{"compound": "Cd3Hg3Zn2Se8", "space_group": "Cmm2", "system": "+2.4% biaxial strain in the (001) plane, other dimensions held", "method": "GGA-PBEsol", "remark": "without LO-TO splitting", "highest zone-center phonon [cm-1]": 192}
{"compound": "Ag2ClF", "space_group": "P4/mmm", "method": "GGA-PBE", "elastic Debye temperature [K]": 126.7}
{"compound": "tetragonal tungstia", "space_group": "P4/nmm", "system": "+1.5% biaxial strain in the (001) plane, other dimensions held", "method": "PET-OMat-S (machine-learned potential)", "remark": "doubtful: the result may have an error that comes from the set-up or the analysis", "lowest optical phonon at the zone centre (negative if imaginary) [cm⁻¹]": -133.0}
{"compound": "MgCu2O3", "space_group": "P4mm", "method": "r²SCAN", "remark": "doubtful", "density of states within about 0.4 eV of the Fermi level [states/eV per atom]": 0.292}
{"compound": "TiSiC2", "space_group": "P63mc", "system": "-1.5% uniaxial strain along [1-100]", "method": "GLLB-SC", "computed smallest direct gap [eV]": 1.873}
{"compound": "AuInCl4", "space_group": "R-3m", "method": "PET-OMat-S+D3(BJ) (machine-learned potential)", "lowest optical phonon at the zone centre (negative if imaginary) [cm⁻¹]": -104.3}
{"compound": "Si2As2O", "space_group": "Cmc21", "system": "-0.75% biaxial strain in the (100) plane", "method": "PET-OMat-S (machine-learned potential)", "energy relative to the unstrained cell [meV/atom]": 0.300, "mean in-plane stress, positive in tension [GPa]": -0.290}
{"compound": "HfTi3Si2Ge2", "space_group": "Pm", "system": "-2.25% biaxial strain in the (001) plane", "method": "GGA-PBEsol", "computed band gap [eV]": 0.00}
{"compound": "MgLaTl", "space_group": "P-62m", "system": "+1.6% uniaxial strain along [11-20]", "method": "GGA-PBEsol", "lattice constant a [Å]": 7.762, "lattice constant c [Å]": 4.761, "density [g/cm³]": 7.304, "mean distance to the nearest neighbour [Å]": 3.106, "shortest distance from Mg to its first shell of neighbours [Å]": 2.991, "longest distance from Mg to its first shell of neighbours [Å]": 3.756, "observed": "unstrained MgLaTl (P-62m): a = 7.813, c = 4.778 Å (diffraction)"}
{"compound": "Hg5STe4", "space_group": "I4/mmm", "method": "PET-OMat-S (machine-learned potential)", "shear modulus (Hill average) [GPa]": 15.34, "Young's modulus (Hill average) [GPa]": 41.00, "elastic constant C11 [GPa]": 66.40, "elastic constant C12 [GPa]": 37.29, "elastic constant C13 [GPa]": 26.67, "elastic constant C33 [GPa]": 62.33}
{"compound": "CaSrTi2O6", "space_group": "Amm2", "method": "r²SCAN", "computed smallest direct gap [eV]": 2.835}
{"compound": "WMoSe2Te2", "space_group": "Imm2", "system": "+3% uniaxial strain along [001]", "method": "PET-OMat-S+D3(BJ) (machine-learned potential)", "volume [Å³/atom]": 22.6}
{"compound": "InGa3Se4", "space_group": "P3m1", "method": "PBE+D3", "electron effective mass [m_e]": 0.09}
{"compound": "Pb2SnS2Se", "space_group": "Imm2", "system": "+3% biaxial strain in the (001) plane", "method": "MACE-MPA-0 (machine-learned potential)", "energy relative to the unstrained cell [meV/atom]": 11.77, "mean in-plane stress, positive in tension [GPa]": 2.216}
{"compound": "SnSiO4", "space_group": "P321", "method": "GGA-PBEsol", "hole mass (harmonic mean over directions) [m_e]": 1.526}
{"compound": "Cu3Zn5O8", "space_group": "Amm2", "method": "MACE-MPA-0 (machine-learned potential)", "volume [Å³/atom]": 12.2}
{"compound": "Ge3Sn", "space_group": "P3m1", "method": "LAK", "volume [Å³/atom]": 27.5}
{"compound": "HfSSe", "system": "sheet, +1.6% uniaxial strain along a shortest lattice vector", "method": "MACE-MPA-0 (machine-learned potential)", "energy relative to the unstrained cell [meV/atom]": 2.125, "uniaxial stress, positive in tension [N/m]": 1.048}
{"compound": "Ga3AlO6", "space_group": "Cm", "system": "-0.5% biaxial strain in the (010) plane", "method": "GFN1-xTB (tight binding)", "energy relative to the unstrained cell [meV/atom]": 0.430, "mean in-plane stress, positive in tension [GPa]": -1.251}
{"compound": "CsKAgInCl6", "space_group": "P4/nmm", "method": "HSE06@PBE", "computed band gap [eV]": 2.23}
{"compound": "TaSbO5", "space_group": "Cmcm", "method": "GGA-PBE", "computed band gap [eV]": 2.03}
{"compound": "cesium silicofluoride (Cs2SiF6)", "space_group": "Fm-3m", "system": "on the lattice of Cs2GeF6", "method": "r²SCAN+D3(BJ)", "electron effective mass [m_e]": 0.52}
{"compound": "La2TiFeO6", "space_group": "Amm2", "method": "GGA-PBE", "remark": "doubtful", "hole mass (harmonic mean over directions) [m_e]": 4.569}
{"compound": "strontium hafnium oxide (SrHfO3)", "space_group": "Imma", "system": "-0.5% uniaxial strain along [100]", "method": "GGA-PBEsol", "energy relative to the unstrained cell [meV/atom]": 0.300, "uniaxial stress, positive in tension [GPa]": -1.234}
{"compound": "Cr3Co3B", "space_group": "Fd-3m", "method": "GGA-PBE", "lattice constant a [Å]": 10.56}
{"compound": "TaNbO4", "space_group": "Cmmm", "system": "at 12 GPa", "method": "AM05", "volume [Å³/atom]": 11.2}
{"compound": "WTiRu2O8", "space_group": "P2/m", "system": "+0.75% uniaxial strain along [001]", "method": "r²SCAN", "longest distance from Ti to its first shell of neighbours [Å]": 2.000, "mean transverse strain [%]": -0.326}
{"compound": "manganese monotelluride (MnTe)", "space_group": "P63/mmc", "system": "-1.5% biaxial strain in the (0001) plane", "method": "GGA-PBEsol", "magnetic moment [μB/atom]": 0.00}
{"compound": "Hg6SSe5", "space_group": "P3m1", "method": "HSEsol", "computed band gap [eV]": 0.00}
{"compound": "SrMn2SbBi", "space_group": "P3m1", "method": "MACE-MPA-0 (machine-learned potential)", "volume [Å³/atom]": 28.6}
{"compound": "w-boron nitride", "system": "+1.5% biaxial strain in the (0001) plane", "method": "WC", "hole mass (harmonic mean over directions) [m_e]": 0.704}
{"compound": "K2NaCr8O17", "space_group": "Cm", "method": "PBE+U", "magnetic moment [μB/atom]": 0.61}